Computed values

Crystal & Symmetry & System & Theory & Remark & Result & experiment \\
\hline
orthorhombic K$_2$PdAs$_2$ & Cmcm, no. 63 & (1 0 0) surface, 13.2 Å thin film & hybrid DFT (HSE06) & - & IP 3.21 eV & - \\
orthorhombic tridymite (SiO$_2$) & C222$_1$, no. 20 & - & PBEsol+D3 & - & theoretical smallest valence-to-conduction band gap at the same k-point 6.219 eV & SiO2 (P42/mnm): optical gap = 8.75 eV (single crystal, 290 K, optical absorption threshold) \\
orthorhombic SrAuAs & Cmcm, no. 63 & tellurium dopant on an arsenic site (Te$_{\mathrm{As}}$), +3% biaxial strain in the (10-10) plane (indexed on the ordered cell), 1 in 8 & DFT-PBE & - & unit-cell parameter a 4.660 angstrom; lattice parameter b 7.776 angstrom; c lattice constant 8.864 angstrom; average distance from the impurity site to the 3 nearest atoms 2.870 angstrom; relative change in volume per atom 0.908 % & - \\
orthorhombic Pd$_2$InSb & Pmma, no. 51 & - & DFT-PBE & - & unit-cell parameter a 5.248 angstrom; lattice parameter b 5.266 angstrom; c lattice constant 5.659 angstrom; crystal density 9.544 g/cm^3; mean nearest-neighbour distance 2.738 angstrom; smallest interatomic separation 2.687 angstrom & - \\
tetragonal KNi$_2$Se$_2$ & I4/mmm, no. 139 & neutral nickel vacancy (V$_{\mathrm{Ni}}$), supercell of 25 atoms & DFT (r2SCAN) & - & D(E) averaged from about 0.4 eV below to about 0.4 eV above E$_F$ 1.023 states/eV per atom & - \\
α-quartz GeO$_2$ & P3$_1$21, no. 152 & neutral germanium vacancy (V$_{\mathrm{Ge}}$), supercell of 27 atoms & DFT-PBEsol & - & avg. 1NN radial relaxation around the defect (+ outward, − inward) -0.210 angstrom; displacement d$_{max}$ of the most displaced host atom 0.625 angstrom & - \\
θ-Al$_2$O$_3$ & - & (1 0 0) surface, 5.8 Å thin film & hybrid DFT (HSE06) & - & IP 8.25 eV & - \\
monoclinic HfZr$_2$TiSi$_8$ & Cm, no. 8 & neutral silicon vacancy (V$_{\mathrm{Si}}$) (site 7 of 8), 36-atom supercell, referenced to the pure elements & MACE-MPA-0 (machine-learned potential) & - & ΔE$_f$ 1.85 eV & - \\
monoclinic Hf$_2$Zr$_2$AuCu & C2/m, no. 12 & - & PET-MAD-S 1.6 (machine-learned potential) & without LO-TO splitting & highest phonon wavenumber at q = 0 (without LO–TO splitting) 214 cm^-1 & - \\
orthorhombic Mn$_2$ZnS$_3$ & Immm, no. 71 & (0 0 1) surface, 10.7 Å thin film & HSE03 & not the ground state & maximum site-projected spin moment 4.322 μ_B & - \\
R8 Si & R-3, no. 148 & neutral vacancy (V$_{\mathrm{Si}}$) (site 1 of 2), 32-atom supercell, referenced to the pure elements & optB88-vdW & doubtful: it includes the strain energy of another functional's geometry & ΔE$_f$ 2.64 eV & - \\
rock-salt NaF & Fm-3m, no. 225 & (0 0 1) surface, 13.9 Å thin film & SCAN & - & theoretical band gap 6.59 eV & bulk NaF (Fm-3m): band gap = 11.0 eV \\